Simulation summary

| crystal | symmetry | experiment | functional | result |
|---|---|---|---|---|
| (SF3)(BF4) | P63mc | - | HSE06 | calculated smallest direct gap 7.99 eV |
| Al2WN4 | I-42d | - | HSE06 | calculated smallest direct gap 3.43 eV; bandgap calculated with spin–orbit coupling (SOC) 3.33 eV |
| wurtzite BeTe | P63mc | BeTe (zinc blende, F-43m): smallest direct gap = 4.1 eV (300 K, optical reflection) | HSE06 | calculated smallest direct gap 3.56 eV |
| PbGeO3 | Cmc21 | - | r2SCAN | calculated smallest direct gap 3.71 eV |
| ZnTiMoO6 | P21212 | - | r²SCANh | calculated smallest direct gap 3.51 eV; bandgap calculated with spin–orbit coupling (SOC) 3.45 eV; calculated density 5.23 g/cm3; energy relative to competing phases 36 meV atom⁻¹ |
| O10 P2 Pb2 U1 | P1̄, no. 2 | density = 6.23 g/cm³ (parsonsite) | HSE06 | calculated smallest direct gap 3.86 eV; calculated density 6.10 g/cm3; energy relative to competing phases -48 meV atom⁻¹ |
| LiGaO2 | P41212 | LiGaO2 (Pna21): band gap = 5.6 eV (powder, optical band gap) | HSE06 | calculated smallest direct gap 5.12 eV |
| K1 Mo2 O4 | P1̄, no. 2 | - | HSE06 | calculated smallest direct gap 0.84 eV; calculated density 5.13 g/cm3; energy relative to competing phases -19 meV atom⁻¹ |
| ordered Mg₀.₅Hg₀.₂₅Zn₀.₂₅Se | I4̄2m, no. 121 | - | HSE06 | calculated smallest direct gap 2.13 eV; bandgap calculated with spin–orbit coupling (SOC) 2.00 eV |
| Cu6 Ge1 O22 Ta6 Ti1 | R3̄, no. 148 | - | r²SCAN+U | calculated smallest direct gap 1.68 eV |
| Ge1 Te1 | Cmc2₁, no. 36 | - | r²SCAN+D4 | calculated smallest direct gap 0.94 eV |
| Cu1 O3 Y1 | Pnma, no. 62 | - | r²SCAN+U+rVV10 | calculated smallest direct gap 0.60 eV; bandgap calculated with spin–orbit coupling (SOC) 0.58 eV |